Task: estimate the r2SCAN meta-GGA result for CaAlBiO (space group No. 186) (remark: without LO-TO splitting).
Answer: maximum zone-center phonon frequency (no LO-TO splitting) 780 1/cm

Q: What does DFT (PBEsol) give for Be2Zn3Se4Te (space group No. 160) (remark: without LO-TO splitting)?
A: The maximum zone-center phonon frequency (no LO-TO splitting) is 541 1/cm.

Task: estimate the TASK result for B2PAs (space group P-4m2).
Answer: computed energy gap 1.39 eV

Q: What does MS2 give for K2TeS2 (space group No. 36)?
A: The computed lowest direct bandgap is 1.494 eV.

Task: estimate the DFT (PBEsol) result for Ta4Ru3Al (space group No. 123).
Answer: B0 214 GPa

Experiment gives unstrained BaAg2SnS4 (orthorhombic, I222) a band gap of 1.77 eV (single crystal).
Task: estimate the GW (G0W0@HSE06) result for BaAg2SnS4 (space group I222) (-1.2% uniaxial strain along [010]).
Answer: computed energy gap 1.76 eV

Task: estimate the SOGGA result for Li3Tl (space group No. 225) (pressure: 3 GPa).
Answer: lowest optical phonon frequency at Γ (imaginary shown as negative) 222.0 1/cm

Task: estimate the DFT-LDA result for ordered Hf1.5Ti0.5Rh (space group No. 99).
Answer: N(E) within ~0.2 eV of EF 0.722 states/eV per atom

Q: What does DFT (PBEsol) give for NaIrSe2 (space group No. 166) (remark: without LO-TO splitting)?
A: The maximum zone-center phonon frequency (no LO-TO splitting) is 220 1/cm.

Measurements on unstrained Zr2Al (phase not stated) find a band gap of 0 eV (metallic, no gap).
Task: estimate the HISS+SOC result for Zr2Al (space group No. 139) (at the lattice parameters of Ti2Al).
Answer: computed energy gap 0.00 eV

Task: estimate the HSE06+D3 result for ScCl2Br (space group No. 12).
Answer: computed energy gap 4.74 eV

Q: What does HISS give for Ca3La2 (space group R-3m) (at 8 GPa)?
A: The N(E) within ~0.2 eV of EF is 0.786 states/eV per atom.

Task: estimate the RPA@r2SCAN result for SnSi5P6 (space group No. 8).
Answer: ΔH_mix relative to SnP (R3m) and SiP (R3m) 24.33 meV atom⁻¹

Task: estimate the r2SCAN meta-GGA result for InGaAl2Sb3As (space group Cm).
Answer: V/N 28.9 A^3/atom

Q: What does vdW-DF-cx give for Ga4SnAs2Se (space group No. 121)?
A: The heat of formation is -0.23 eV/atom.

Task: estimate the TM result for Ni6SiSb (space group No. 123).
Answer: V/N 11.4 A^3/atom

Q: What does r2SCAN meta-GGA give for Hf4NbMo (space group No. 65)?
A: The mean Nb–neighbor distance (12 nearest neighbors) is 3.095 Å.

Task: estimate the DFT (PBEsol) result for Al4N3P (space group Pm) (+1.5% biaxial strain in the (001) plane).
Answer: lowest optical phonon frequency at Γ (imaginary shown as negative) 157.2 1/cm

As measured, unstrained KAgC2 (P4/mmm) has a highest zone-centre phonon of 1963 cm⁻¹ (Raman).
Q: What does PET-OMat-S (machine-learned potential) give for KAgC2 (space group No. 123) (-2.25% equibiaxial strain in (110)) (remark: without LO-TO splitting)?
A: The maximum zone-center phonon frequency (no LO-TO splitting) is 2028 1/cm.

Q: What does r2SCAN meta-GGA give for Li7TaO6 (space group No. 146) (-2.25% equibiaxial strain in (11-20)) (remark: without LO-TO splitting)?
A: The maximum zone-center phonon frequency (no LO-TO splitting) is 777 1/cm.

Task: estimate the HSE12s result for TiPtAg (space group P4/nmm).
Answer: computed energy gap 0.00 eV

Task: estimate the OFR2 result for NbTi2SiC4 (space group No. 156).
Answer: V/N 12.7 A^3/atom

Task: estimate the GFN1-xTB (tight binding) result for ordered GaP0.8Sb0.2 (space group No. 44).
Answer: V/N 23.6 A^3/atom

Task: estimate the r2SCAN meta-GGA result for PtAu2 (space group No. 12).
Answer: lowest optical phonon frequency at Γ (imaginary shown as negative) 72.63 1/cm

Q: What does r2SCAN meta-GGA give for SrMgAu2Si2 (space group P-3m1)?
A: The N(E) within ~0.2 eV of EF is 0.352 states/eV per atom.

Q: What does Stillinger-Weber (force field) give for Hg3SSe2 (space group No. 156) (-0.8% uniaxial strain parallel to [11-20])?
A: The lowest optical phonon frequency at Γ (imaginary shown as negative) is 22.91 1/cm.

Task: estimate the DFT (PBEsol) result for Sc4S3O4 (space group No. 38).
Answer: V/N 13.8 A^3/atom

Q: What does DFT (PBEsol) give for AlB4N5 (space group No. 119) (+2% uniaxial strain parallel to [110]) (remark: without LO-TO splitting)?
A: The maximum zone-center phonon frequency (no LO-TO splitting) is 1177 1/cm.

Q: What does RPA@r2SCAN give for Mg3ZnGe2O8 (space group R-3m)?
A: The heat of formation is -2.44 eV/atom.

Task: estimate the DFT (PBEsol) result for CaYC4 (space group Cmmm) (+2% uniaxial strain along [001]) (remark: without LO-TO splitting).
Answer: maximum zone-center phonon frequency (no LO-TO splitting) 1775 1/cm

Q: What does r2SCAN meta-GGA give for VSiC2 (space group No. 160) (at the lattice parameters of MoSiC2)?
A: The computed energy gap is 0.00 eV.

Task: estimate the PET-OMat-S (machine-learned potential) result for Mg4Mn4Si3Ge (space group No. 107) (remark: not the ground state).
Answer: heat of formation -0.25 eV/atom